{"compound": "CsMn2P2", "space_group": "I4/mmm", "system": "spins antiparallel between neighbouring (110) planes", "method": "DFT-LDA", "net magnetic moment μ [μB/atom]": 0.00}
{"compound": "HfVS4", "system": "sheet, -1.6% uniaxial strain in its plane, at right angles to a shortest lattice vector", "method": "GGA-PBE", "net magnetic moment μ [μB/atom]": 0.17}
{"compound": "HfCrC", "space_group": "P3m1", "method": "revPBE", "net magnetic moment μ [μB/atom]": 0.33}
{"compound": "low-temperature 4H-SrMnO3", "method": "GGA-PBEsol", "remark": "not the ground state", "net magnetic moment μ [μB/atom]": 0.60}
{"compound": "VMn2Hf", "space_group": "Fm-3m", "method": "GGA-PBEsol", "net magnetic moment μ [μB/atom]": 0.11}
{"compound": "Fe4Co3Ni", "space_group": "Cmmm", "system": "[100]–[010] shear strain: +4.5%", "method": "GGA-PBEsol", "net magnetic moment μ [μB/atom]": 2.09}
{"compound": "CoNiTi2O6", "space_group": "R3", "system": "uniaxial strain ∥ [0001]: +3.6%", "method": "DFT-LDA", "remark": "not the ground state", "net magnetic moment μ [μB/atom]": 0.50}
{"compound": "Y2FeAlO6", "space_group": "Fm-3m", "system": "under 5 GPa", "method": "LAK", "net magnetic moment μ [μB/atom]": 0.10}
{"compound": "Sr2HfRuO6", "space_group": "C2/m", "system": "(001)-plane biaxial strain: +4.5%", "method": "MS2", "net magnetic moment μ [μB/atom]": 0.20}
{"compound": "NiAg", "space_group": "R-3m", "method": "DFT-LDA", "net magnetic moment μ [μB/atom]": 0.03}
{"compound": "CoCr2O4", "space_group": "F-43m", "system": "-0.75% biaxial strain in the (111) plane", "method": "r²SCAN", "net magnetic moment μ [μB/atom]": 0.86, "lab value": "unstrained CoCr2O4 (spinel, Fd-3m): saturation moment per atom 0.0257 μB (4 K)"}
{"compound": "PdCo", "space_group": "R-3m", "system": "-0.75% biaxial strain in the (0001) plane", "method": "GGA-PBEsol", "remark": "not the ground state", "net magnetic moment μ [μB/atom]": 0.00, "lab value": "unstrained PdCo (phase not stated): saturation moment per atom 1.16 μB"}
{"compound": "RuCoNi2Al4", "space_group": "R-3m", "method": "revPBE", "net magnetic moment μ [μB/atom]": 0.15}
{"compound": "FeNiTi2O6", "space_group": "R3", "system": "(0001)-plane biaxial strain: +2%", "method": "HSE", "net magnetic moment μ [μB/atom]": 0.60}
{"compound": "K2ZnMnF7", "space_group": "Imma", "method": "PBE+U", "net magnetic moment μ [μB/atom]": 0.36}
{"compound": "O3-NaCrO2", "system": "uniaxial strain ∥ [1-100]: -2%", "method": "GGA-PBE", "remark": "not the ground state", "net magnetic moment μ [μB/atom]": 0.75}
{"compound": "MnTe", "space_group": "Cmcm", "system": "-1% uniaxial strain along [010]", "method": "GGA-PBEsol", "net magnetic moment μ [μB/atom]": 0.00}
{"compound": "YFeO3", "space_group": "P63/mmc", "system": "+1.5% biaxial strain in the (0001) plane", "method": "DFT-LDA", "remark": "not the ground state", "net magnetic moment μ [μB/atom]": 0.65}
{"compound": "zinc-blende MnSe", "method": "DFT-LDA", "remark": "not the ground state", "net magnetic moment μ [μB/atom]": 2.15}
{"compound": "Fe6Co6PtNi", "space_group": "P4mm", "system": "(100)-plane biaxial strain: -0.5%", "method": "r²SCAN", "net magnetic moment μ [μB/atom]": 2.15}
{"compound": "L12 Fe3Ni", "system": "using the Fe3Ga cell parameters", "method": "PW91", "net magnetic moment μ [μB/atom]": 2.05}
{"compound": "MnRu2CoGe2", "space_group": "P3m1", "method": "vdW-DF-cx", "net magnetic moment μ [μB/atom]": 0.67}
{"compound": "CrFeCoSi", "space_group": "F-43m", "system": "under 20 GPa", "method": "DFT-LDA", "net magnetic moment μ [μB/atom]": 0.43, "lab value": "CrFeCoSi (alloy, Fm-3m) at ambient pressure: saturation moment per atom 0.705 μB (saturation magnetization)"}
{"compound": "Fe3CoPtNi", "space_group": "P4mm", "method": "GGA-PBEsol", "net magnetic moment μ [μB/atom]": 1.84}
{"compound": "B2 FeRh", "space_group": "Pm-3m", "method": "DFT-LDA", "net magnetic moment μ [μB/atom]": 2.12, "lab value": "saturation moment per atom 1.85 μB (CsCl-type, polycrystal, 52.0 at.% Rh; high-temperature ferromagnetic phase, extrapolated to 0 K, magnetization)"}
{"compound": "TaMoO4", "space_group": "P21/c", "method": "DFT-LDA", "net magnetic moment μ [μB/atom]": 0.40}
{"compound": "AgAuV2O4", "space_group": "Ama2", "method": "r²SCAN", "net magnetic moment μ [μB/atom]": 0.00}
{"compound": "La2Ni7AlGe2", "space_group": "P2/m", "method": "GGA-PBE", "net magnetic moment μ [μB/atom]": 0.00}
{"compound": "MgCuZn2O4", "space_group": "P-42m", "method": "GGA-PBEsol", "net magnetic moment μ [μB/atom]": 0.12}
{"compound": "NiCr2Se4", "space_group": "Fd-3m", "method": "TPSS", "remark": "doubtful", "net magnetic moment μ [μB/atom]": 0.62}
{"compound": "PdCo4", "space_group": "I4/mmm", "method": "GGA-PBEsol", "net magnetic moment μ [μB/atom]": 1.38}
{"compound": "Mn2AlSb", "space_group": "P21", "system": "(100)-plane biaxial strain: +1.6%", "method": "DFT-LDA", "net magnetic moment μ [μB/atom]": 1.16}